Calculated properties

PET-MAD-S 1.6 (machine-learned potential) gives h-ScN (#194) a volume of 13.3 A^3/atom. Measurements on ScN (Fm-3m) find a volume of 10.94 Å³/atom (diffraction).
Stillinger-Weber (force field) predicts that Cd4SeTe3 (#8) has a volume of 32.3 A^3/atom.
DFT-PBE gives marcasite-type RuSb2 (Pnnm) a volume of 22.3 A^3/atom. Measurements on it find a volume of 21.05 Å³/atom (diffraction).
DFT-PBEsol predicts that MgCdZnO3 (#156) has a volume of 13.2 A^3/atom.
DFT (LDA) predicts that HgCl (#139) has a volume of 25.0 A^3/atom. Experimentally, it has a volume of 27.35 Å³/atom (diffraction).
PET-OMat-S (machine-learned potential) gives In2Ga3AlN6 (#6) ((001)-plane biaxial strain: +1.5%) a volume of 13.3 A^3/atom.
SevenNet-0 (machine-learned potential) gives Mn2STe (P21/m) (-0.8% uniaxial strain along [001]) a volume of 20.5 A^3/atom.
DFT-PBEsol predicts that Se (#12) has a volume of 21.9 A^3/atom. In the lab, Se (P21/c) shows a volume of 30.13 Å³/atom (diffraction).
EAM (force field) gives L12 Ni3Fe (Pm-3m) (+1% uniaxial strain along [001]) a volume of 10.4 A^3/atom. Experiment gives unstrained Ni3Fe (Pm-3m) a volume of 11.14 Å³/atom (diffraction).
DFT-PBEsol gives α-WP2 ((010)-plane biaxial strain: +1%) a volume of 14.7 A^3/atom. As measured, unstrained WP2 (C2/m) has a volume of 14.60 Å³/atom (diffraction).
DFT-PBEsol gives Sn7S2Se5 (#12) a volume of 25.4 A^3/atom.
PET-OMAD-S (machine-learned potential) predicts that RbOH (P21/m) (-0.8% biaxial strain in the (001) plane) has a volume of 16.3 A^3/atom.
PET-OMAD-S+D3(BJ) (machine-learned potential) predicts that Cs2Zn3N2Se (#191) (4.5 GPa) has a volume of 24.2 A^3/atom.
DFT-PBEsol predicts that LiCo2GaO4 (C2/m) (at 16 GPa) has a volume of 8.0 A^3/atom.
PET-OMAD-S+D3(BJ) (machine-learned potential) gives Ga4SeS3 (P3m1) a volume of 20.9 A^3/atom.
BLYP predicts that AgBC (P63/mmc) (remark: doubtful: it relaxed to a cell whose proportions differ from the given one's by over 8%) has a volume of 11.5 A^3/atom.